First-principles data

When BaInCrF6 [P3m1] is calculated with DFT-HSE06, the calculated least direct gap is 4.10 eV. When EuGd2O4 [Fd-3m] is calculated with DFT-HSE06, the calculated least direct gap is 2.18 eV. When Pu3TeCl7 [P3m1] is calculated with DFT-HSE06, the calculated least direct gap is 2.78 eV. We ran DFT-HSE06 on CuNi2(SeO3)2Cl2 [C2/m] and found that its calculated least direct gap is 3.62 eV. When Cs3NaZn2Cl8 [P-3m1] is calculated with DFT-HSE06, the calculated least direct gap is 6.11 eV and the calculated band gap with spin-orbit coupling is 6.07 eV. We ran GW (G0W0@r2SCAN) on PbFCl-type CaHCl [P4/nmm] and found that its calculated least direct gap is 6.45 eV, its quasiparticle weight at valence top is 0.80 and its quasiparticle weight at conduction bottom is 0.83. When C7H13ClOPdS [P-1] is calculated with DFT-HSE06, the calculated least direct gap is 3.39 eV and the calculated band gap with spin-orbit coupling is 3.34 eV. We ran DFT-HSE06 on VPS4 [C2/m] and found that its calculated least direct gap is 0.89 eV. When KMgNpTe3 [P21/m] is calculated with DFT-HSE06, the calculated least direct gap is 1.96 eV. We ran DFT-HSE06 on ordered Rb0.875Na0.125Si [Pa-3] and found that its calculated least direct gap is 2.34 eV and its calculated band gap with spin-orbit coupling is 2.31 eV. We ran DFT-HSE06 on LiAuIn2Se4 [I-42m] and found that its calculated least direct gap is 1.14 eV, its calculated band gap with spin-orbit coupling is 1.06 eV and its calculated least direct gap with spin-orbit coupling is 1.06 eV. When Na2Cu2US4 [C2/m] is calculated with DFT-HSE06, the calculated least direct gap is 2.05 eV. When PrY3S6 [P21/m] is calculated with DFT-HSE06 (remark: 4f levels left out), the calculated least direct gap is 1.85 eV. When Rb2PbTeS [P21/m] is calculated with DFT-HSE06, the calculated least direct gap is 1.94 eV, the calculated band gap with spin-orbit coupling is 1.46 eV and the calculated least direct gap with spin-orbit coupling is 1.69 eV. When Ba2MgB2S6 [C2/m] is calculated with DFT-r2SCAN, the calculated least direct gap is 2.20 eV. When LiCuMg2O4 [C2/c] is calculated with DFT-HSE06, the calculated least direct gap is 2.07 eV and the calculated band gap with spin-orbit coupling is 1.99 eV. When C9H12N2O3 [P-1] is calculated with DFT-HSE06, the calculated least direct gap is 4.52 eV and the calculated band gap with spin-orbit coupling is 4.52 eV. When KNaFeBr4 [P21] is calculated with DFT-HSE06, the calculated least direct gap is 3.65 eV. We ran DFT-HSE06 on TlAsTeO6 [P312] and found that its calculated least direct gap is 3.47 eV, its calculated band gap with spin-orbit coupling is 3.20 eV and its calculated least direct gap with spin-orbit coupling is 3.44 eV. When Ca8PtN4 [F-43m] is calculated with DFT-HSE06, the calculated least direct gap is 0.88 eV, the calculated band gap with spin-orbit coupling is 0.63 eV and the calculated least direct gap with spin-orbit coupling is 0.66 eV. When C10H7BrN2 [P21/c] is calculated with DFT-HSE06, the calculated least direct gap is 4.04 eV and the calculated band gap with spin-orbit coupling is 4.02 eV. We ran GW (G0W0@r2SCAN) on AgMg(CO3)2 [P-1] and found that its calculated least direct gap is 2.44 eV, its quasiparticle weight at valence top is 0.70 and its quasiparticle weight at conduction bottom is 0.70. We ran DFT-HSE06 on pyroxene CaMnGe2O6 and found that its calculated least direct gap is 3.18 eV. When Dion–Jacobson RbCa2Ta3O10 is calculated with DFT-HSE06, the calculated least direct gap is 4.10 eV, the calculated band gap with spin-orbit coupling is 3.67 eV and the calculated least direct gap with spin-orbit coupling is 4.03 eV. When Cs3TlU2Te6 [C2/m] is calculated with DFT-HSE06, the calculated least direct gap is 1.40 eV. When Y5Rh2O12 [C2/m] is calculated with DFT-HSE06, the calculated least direct gap is 0.84 eV. When RbIn2TaCl8 [P2/m] is calculated with DFT-HSE06, the calculated least direct gap is 1.56 eV, the calculated band gap with spin-orbit coupling is 1.48 eV and the calculated least direct gap with spin-orbit coupling is 1.52 eV. When Mn2FeNbO6 [R3] is calculated with GW (G0W0@r2SCAN), the calculated least direct gap is 2.23 eV, the calculated band gap with spin-orbit coupling is 2.18 eV, the quasiparticle weight at valence top is 0.67 and the quasiparticle weight at conduction bottom is 0.60. When Er(SO4)(OH) [P21/c] is calculated with DFT-HSE06 (remark: 4f levels left out), the calculated least direct gap is 7.73 eV. We ran GW (G0W0@r2SCAN) on MoO3 [Cmcm] and found that its calculated least direct gap is 1.87 eV, its quasiparticle weight at valence top is 0.70, its quasiparticle weight at conduction bottom is 0.76, its calculated band gap with spin-orbit coupling is 1.03 eV and its calculated least direct gap with spin-orbit coupling is 1.87 eV. Experiment gives MoO3 (orthorhombic alpha-MoO3, Pnma) a smallest direct gap of 3.2 eV (nanostructure, diffuse reflectance spectroscopy). Experiment gives MoO3 (orthorhombic layered, Pnma) a band gap of 3.0 eV. We ran DFT-HSE06 on Ca4MgSi2N6 [Fddd] and found that its calculated least direct gap is 4.03 eV and its calculated band gap with spin-orbit coupling is 3.65 eV. When C24H26Cl2N4O12 [P2/c] is calculated with DFT-HSE06, the calculated least direct gap is 3.67 eV and the calculated band gap with spin-orbit coupling is 3.66 eV.